crystal	space group	system	theory	volume [Å³ per atom]	experiment
CaPd<sub>5</sub>	#191	+1.6% biaxial strain in the (0001) plane	GGA-PBE	19.0	unstrained CaPd5 (P6/mmm): volume = 16.15 Å³/atom (diffraction)
AlN	#225	-2% biaxial strain in the (111) plane	GGA-PBEsol	8.0	unstrained AlN (P63mc): volume = 10.43 Å³/atom (diffraction)
PtAgCuGa	#47	-	GGA-PBEsol	14.3	-
Hf5ZrCN5	Cm	-0.8% uniaxial strain along [001]	PET-OMat-S (machine-learned potential)	11.9	-
Zn<sub>2</sub>Sn<sub>2</sub>GeO<sub>8</sub>	#12	-	MACE-MPA-0 (machine-learned potential)	12.9	-
CuC<sub>2</sub>N<sub>2</sub>S<sub>2</sub>	#2	-	vdW-DF-cx	16.7	volume = 17.25 Å³/atom (300 K, diffraction)
AlInN<sub>2</sub>	#12	-	AM05	10.7	-
CaGeSi	#160	-	PET-OMAD-S (machine-learned potential)	22.6	-
Ga<sub>3</sub>PSb<sub>2</sub>	#44	-3.6% biaxial strain in the (010) plane	GGA-PBEsol	24.2	-
RuCo<sub>2</sub>NiSi<sub>8</sub>	#12	-	PET-OMat-S (machine-learned potential)	13.6	-
Ga<sub>6</sub>Se<sub>5</sub>S	#8	-	r2SCAN+D3(BJ)	24.0	-
NiPdRh4S8	F-43m	-1.2% biaxial strain in the (001) plane	GGA-PBE	16.9	-
Li<sub>2</sub>SrTa<sub>2</sub>Se<sub>7</sub>	#139	-	r²SCAN	23.3	-
TaWMo<sub>2</sub>S<sub>8</sub>	#25	-	PBE+D3(BJ)	17.6	-
LiAuSe2	C2/c	-	GGA-PBE	21.7	-
Ca3Mn4Ge4	I-43m	-	GGA-PBE	19.1	-